Calculated properties

Compound & Space group & Method & Volume [Å³/atom] & experiment \\
\hline
layered alpha-lithium aluminum oxide & - & GGA-PBEsol & 8 & LiAlO2 (P41212): volume = 10.43 Å³/atom (345 K, diffraction) \\
monoclinic Pb$_{3}$CdSe$_{2}$Te$_{2}$ & C2/m, #12 & PET-OMAD-S (machine-learned potential) & 29 & - \\
rhombohedral InAlSe$_{3}$ & R32, #155 & GGA-PBEsol & 23 & - \\
cubic STO & Pm$\bar{3}$m, #221 & vdW-DF-C09 & 12 & volume = 11.91 Å³/atom (diffraction) \\
cubic BSb (boron antimonide) & F$\bar{4}$3m, #216 & SevenNet-l3i5 (machine-learned potential) & 18 & - \\
tetragonal GeAs (germanium arsenide) & P4/mmm, #123 & GGA-PBEsol & 19 & - \\
tetragonal TiBrCl & P4/nmm, #129 & SevenNet-l3i5 (machine-learned potential) & 23 & - \\
orthorhombic GaSc$_{2}$BN$_{4}$ & Aem2, #39 & MACE-MPA-0 (machine-learned potential) & 11 & - \\
monoclinic Ru$_{2}$GeSi & P2$_{1}$, #4 & SevenNet-l3i5 (machine-learned potential) & 14 & - \\
zinc-blende tin carbide & F$\bar{4}$3m, #216 & LAK & 17 & - \\
orthorhombic AgCuS (silver copper sulfide) & Cmcm, #63 & GGA-PBEsol & 18 & volume = 18.00 Å³/atom (diffraction) \\
C16 Zr$_{2}$Ni & I4/mcm, #140 & MACE-MPA-0 (machine-learned potential) & 19 & volume = 18.32 Å³/atom (diffraction) \\
monoclinic NaLi$_{2}$Rh$_{3}$O$_{6}$ & C2/m, #12 & r²SCAN & 10 & - \\
4H-tin disulfide & P6$_{3}$mc, #186 & SevenNet-0+D3(BJ) (machine-learned potential) & 23 & - \\
tetragonal WMoO$_{6}$ & P4mm, #99 & SevenNet-l3i5 (machine-learned potential) & 15 & - \\
triclinic Ba$_{2}$Sr$_{2}$HfZr$_{3}$O$_{12}$ & P$\bar{1}$, #2 & GGA-PBE & 15 & - \\
triclinic H$_{5}$As$_{3}$O$_{10}$ (triarsenic acid) & P$\bar{1}$, #2 & LDA & 10 & volume = 10.29 Å³/atom (diffraction) \\
monoclinic CsRbH$_{4}$P$_{2}$O$_{8}$ & Pm, #6 & r2SCAN+D4 & 14 & - \\
trigonal Tl$_{2}$TiF$_{6}$ & P$\bar{3}$m1, #164 & GGA-PBE & 17 & - \\
tetragonal MgC$_{2}$ (magnesium acetylide) & I4/mmm, #139 & r²SCAN & 12 & - \\
rhombohedral GeCrTe$_{3}$ & R$\bar{3}$, #148 & MACE-MPA-0+D3(BJ) (machine-learned potential) & 27 & volume = 27.36 Å³/atom (270 K, diffraction) \\
TiS2 & P-3m1 & PBE+D3(BJ) & 18 & volume = 19.14 Å³/atom (diffraction) \\
cesium silver indium chloride double perovskite & Fm$\bar{3}$m, #225 & GGA-PBEsol & 28 & volume = 28.68 Å³/atom (213 K, diffraction) \\
rhombohedral Co$_{3}$NiSi$_{4}$ & R3, #146 & GFN1-xTB (tight binding) & 12 & - \\